Simulation summary

When SnSi$_{13}$ (R3) is calculated with SCAN, the V/N is 20.8 A^3/atom.
When BaSrTi2O6 (Amm2) (-1% uniaxial strain along [100]) is calculated with PBEsol, the V/N is 12.2 A^3/atom.
We ran LDA on Sc2SeTe2 (R-3m) and found that its V/N is 25.3 A^3/atom.
When BaFe$_{2}$PbO$_{6}$ (P4/mmm) (-2.4% biaxial strain in the (001) plane) is calculated with PBE, the V/N is 11.9 A^3/atom.
When ScRuB (P$\bar{6}$2m) is calculated with PET-MAD-S 1.6 (machine-learned potential), the V/N is 13.0 A^3/atom.
We ran PBEsol on La$_{2}$PtAuAl$_{6}$ (Cm) (at 1 GPa) and found that its V/N is 20.1 A^3/atom.
When PbZrNSb (P3m1) is calculated with PBE, the V/N is 24.3 A^3/atom.
When chalcopyrite LiInS$_{2}$ is calculated with r2SCAN, the V/N is 22.8 A^3/atom. As measured, LiInS2 (Pna21) has a volume of 22.43 Å³/atom (diffraction).